Within HSE06 hybrid DFT, tetragonal RaCrS2 (#129) (+4.5% biaxial strain in the (001) plane, other dimensions held) is found to have a net magnetic moment μ of 1.00 μB per atom.
Within N12, tetragonal Fe7Co5MnNi (#99) is found to have a net magnetic moment μ of 2.00 μB per atom.
tetragonal Ag2CoNiAl4 (#99) (on the lattice of Ru2CoNiAl4) was studied in LAK, where its net magnetic moment μ equals 0.11 μB per atom.
Within DFT (PBEsol), MoAu4 (C2/m) (+1% biaxial strain in the (010) plane) is found to have a net magnetic moment μ of 0.00 μB per atom.
Experimentally, Co0.25Pt0.75 (Pm-3m) has a saturation moment per atom of 0.61 μB. monoclinic CoPt3 (#12) (spins parallel) was studied in AM05, where its net magnetic moment μ equals 0.68 μB per atom.
trigonal RuTi2O6 (#149) (-0.75% biaxial strain in the (0001) plane) was studied in r2SCAN meta-GGA, where its net magnetic moment μ equals 0.22 μB per atom.
orthorhombic RuCuAl (#74) (+1% uniaxial strain along [001], other dimensions held) was studied in r2SCAN meta-GGA, where its net magnetic moment μ equals 0.32 μB per atom.
rhombohedral PbNiC2O6 (#166) (at 2.5 GPa) was studied in vdW-DF2, where its net magnetic moment μ equals 0.20 μB per atom.
When unstrained TaCo2Al (Fm-3m) is measured, the saturation moment per atom is 0.375 μB. TaCo2Al (Fm-3m) (+1% biaxial strain in the (110) plane) was studied in DFT (PBEsol), where its net magnetic moment μ equals 0.49 μB per atom.
Measurements on unstrained ScCo2Ga (Fm-3m) find a saturation moment per atom of 0.125 μB (at 4.2 or 5 K). orthorhombic ScCo2Ga (#63) (on the lattice of ScPt2Ga) was studied in r2SCAN meta-GGA, where its net magnetic moment μ equals 0.55 μB per atom.
tetragonal PuNTe (#129) (+3% biaxial strain in the (001) plane, other dimensions held) was studied in r2SCAN meta-GGA, where its net magnetic moment μ equals 1.15 μB per atom.
rhombohedral Co2AgCu (#166) (spins 90° spiral) was studied in WC, where its net magnetic moment μ equals 0.00 μB per atom.
Within DFT (PBEsol), orthorhombic Ce2Au2O2TeS (#74) is found to have a net magnetic moment μ of 0.09 μB per atom.
cubic Sr2FeTaO6 (#225) was studied in HSE06 hybrid DFT, where its net magnetic moment μ equals 0.50 μB per atom.
tetragonal MnN (#139) (-1% biaxial strain in the (100) plane) was studied in mBEEF, where its net magnetic moment μ equals 0.00 μB per atom.
tetragonal SrNiMnGe2 (#119) was studied in DFT (PBEsol), where its net magnetic moment μ equals 0.55 μB per atom.
Within DFT (PBEsol), tetragonal Sr3NiN2O (#123) (remark: not the ground state) is found to have a net magnetic moment μ of 0.26 μB per atom.
Within r2SCAN meta-GGA, rhombohedral MgMnRu2 (#166) (+3% biaxial strain in the (0001) plane) is found to have a net magnetic moment μ of 0.00 μB per atom.
Within HSEsol, monoclinic Co3NiAl2 (#8) (-1.6% biaxial strain in the (100) plane) is found to have a net magnetic moment μ of 0.96 μB per atom.
Hf2VS2Se4 (P-3m1) was studied in r²SCAN+D3(BJ)+SOC, where its net magnetic moment μ equals 0.12 μB per atom.
tetragonal Ba2CuSi2O7 (#113) (at 6 GPa) was studied in PBEsol+U, where its net magnetic moment μ equals 0.08 μB per atom.
Within DFT (PBEsol), tetragonal Co4Au5In (#123) (on the lattice of Co4Pt5In) is found to have a net magnetic moment μ of 0.65 μB per atom.
Within LDA+U, monoclinic Au2Co2TeO6 (#12) (on the lattice of Ag2Co2TeO6) is found to have a net magnetic moment μ of 0.55 μB per atom.
rhombohedral IrNi2AgO6 (#146) was studied in LDA+U, where its net magnetic moment μ equals 0.30 μB per atom.
Ca2MnI6 (R-3) was studied in PBEsol+U+SOC, where its net magnetic moment μ equals 0.56 μB per atom.
Within HSE06 hybrid DFT, cubic Ru3Si (#225) is found to have a net magnetic moment μ of 0.96 μB per atom.
Within DFT (PBEsol), tetragonal Mn3Au5 (#123) is found to have a net magnetic moment μ of 1.51 μB per atom.
Mn2AlB2 MAB phase (+2.4% biaxial strain in the (100) plane, other dimensions held) was studied in optB88-vdW, where its net magnetic moment μ equals 0.18 μB per atom.
Ni2SiO4 (Fd-3m) (+1% biaxial strain in the (001) plane) was studied in r2SCAN meta-GGA, where its net magnetic moment μ equals 0.57 μB per atom.
monoclinic Cs4IrS4 (#12) was studied in optB88-vdW (remark: not the ground state), where its net magnetic moment μ equals 0.33 μB per atom.
Within HSE06 hybrid DFT, rhombohedral Cr3MnSe8 (#166) (-4.5% biaxial strain in the (0001) plane) is found to have a net magnetic moment μ of 0.89 μB per atom.
Within DFT (PBEsol), orthorhombic MnCoBi3 (#65) (+3.6% shear strain between [001] and [010]) is found to have a net magnetic moment μ of 0.77 μB per atom.